1. Pb2ZrTiO6 [P4mm]: r2SCAN+rVV10 volume 13.5 Å³/atom
2. ordered Ta0.5Nb0.5 [Cmmm]: PBE (remark: without LO-TO splitting) top optical phonon 162 cm-1
3. TiWN2 [P3m1]: PBE (remark: doubtful: it includes the strain energy of another functional's geometry) energy of formation -0.94 eV/atom
4. MnTiO3 [Imma]: PBEsol (remark: not the ground state; doubtful: the gap is so narrow that the bands may be inverted) hole mass (harmonic mean over directions) 1.317 m_e
5. B2NP [P-4m2]: PBEsol+D3 (remark: doubtful: the gap is so narrow that the bands may be inverted) hole mass (harmonic mean over directions) 0.234 m_e
6. anatase TiO2 [I41/amd], started as C2/c: PBEsol energy of formation -3.16 eV/atom; vs experimental value: formation enthalpy -941.4 kJ/mol (anatase, 298 K)
7. SnTi4C3Ge2 [P3m1]: PET-MAD-S 1.6 (machine-learned potential) (remark: without LO-TO splitting) top optical phonon 716 cm-1
8. Sn3GeO4 [C2/m]: rev-vdW-DF2 mean electron mass 0.41 m_e
9. BiInTe3, 2D sheet: LDA (remark: doubtful) electron affinity 4.31 eV
10. ordered Zr0.25Ti0.75Se2 [P-4m2], -1% biaxial strain in the (100) plane: GFN1-xTB (tight binding) volume 22.6 Å³/atom
11. Sr2NbTiO6 [P4/mmm]: AM05+U density of states within about 0.2 eV of the Fermi level 0.191 states/eV per atom
12. MoCo [P-6m2]: PET-OMat-S (machine-learned potential) volume 13.2 Å³/atom
13. Mg2CeLa [Fm-3m], +1% biaxial strain in the (001) plane: LDA calculated band gap 0.00 eV
14. ordered Sc0.5In0.5N [P4/mmm]: PBEsol elastic constant C33 310.7 GPa, elastic constant C44 129.1 GPa
15. Co2AgAl [Fm-3m]: PBEsol calculated band gap 0.00 eV
16. Hf3Ag3Sn2 [P4mm]: LDA calculated band gap 0.00 eV
17. ordered Zn0.5Cd0.5Te [P-4m2]: PBE0 calculated band gap 2.62 eV
18. In2GaAs3 [I-4m2], on the lattice of In2GaSb3: PET-OMat-S (machine-learned potential) (remark: without LO-TO splitting) top optical phonon 177 cm-1
19. Cu, +3% uniaxial strain along [111], other dimensions held: r²SCAN density of states at the Fermi level 0.288 states/eV per atom, mean Fermi velocity 11.45 10⁵ m/s, energy relative to the unstrained cell 7.954 meV/atom, uniaxial stress, positive in tension 7.143 GPa
20. AuCu9In2 [P3m1]: PBE lattice constant a 2.857 Å, lattice constant c 25.16 Å, density 9.323 g/cm³, mean distance to the nearest neighbour 2.619 Å
21. SbBP2 [P3m1]: r²SCAN (remark: doubtful: it includes the strain energy of another functional's geometry) energy of formation 0.30 eV/atom
22. Y2HfGeO7 [Cm]: HSE06@PBE calculated band gap 6.07 eV
23. Ti2N2O [Cmc21]: PBEsol calculated band gap 2.11 eV
24. wurtzite InSb [P63mc]: LDA volume 33.7 Å³/atom; vs experimental value: InSb (F-43m): volume 33.85 Å³/atom (diffraction)